{"compound": "MgS", "space_group": "P63mc", "method": "r2SCAN meta-GGA", "mean electron mass [electron masses]": 0.28}
{"compound": "InAl2AsSb2", "space_group": "Cm", "method": "DFT (PBEsol)", "mean electron mass [electron masses]": 0.06}
{"compound": "GeSn3O8", "space_group": "C2/m", "method": "DFT (PBEsol)", "mean electron mass [electron masses]": 0.18}
{"compound": "SnGe7Se8", "space_group": "Cm", "system": "+2.4% biaxial strain in the (001) plane", "method": "rVV10", "mean electron mass [electron masses]": 0.25}
{"compound": "Al2PAs", "space_group": "P3m1", "system": "-4.5% biaxial strain in the (11-20) plane", "method": "PBE+D3(BJ)-ATM", "mean electron mass [electron masses]": 0.35}
{"compound": "indium monoiodide (InI)", "system": "atomically thin sheet, +1% uniaxial strain in its plane, at right angles to a shortest lattice vector", "method": "DFT-LDA", "mean electron mass [electron masses]": 0.20}
{"compound": "Mg2ZnO3", "space_group": "C2/m", "system": "-3% biaxial strain in the (001) plane", "method": "PBE+D3(BJ)", "mean electron mass [electron masses]": 0.31}
{"compound": "SrCaPb2O6", "space_group": "Imm2", "method": "DFT-LDA", "mean electron mass [electron masses]": 0.39}
{"compound": "stannic fluoride (SnF4)", "space_group": "I4/mmm", "method": "rev-vdW-DF2", "mean electron mass [electron masses]": 0.58}
{"compound": "In2GaAlP4", "space_group": "R3m", "system": "-2.4% uniaxial strain along [11-20]", "method": "vdW-DF2", "mean electron mass [electron masses]": 0.10}
{"compound": "γ-copper monobromide", "space_group": "F-43m", "method": "DFT-LDA", "remark": "doubtful: the gap is so narrow that the bands may be inverted", "mean electron mass [electron masses]": 0.08, "measured": "electron mass 0.21 m_e (quoted handbook value)"}
{"compound": "LiGaSiO4", "space_group": "I212121", "system": "at 3 GPa", "method": "DFT-LDA", "mean electron mass [electron masses]": 0.44}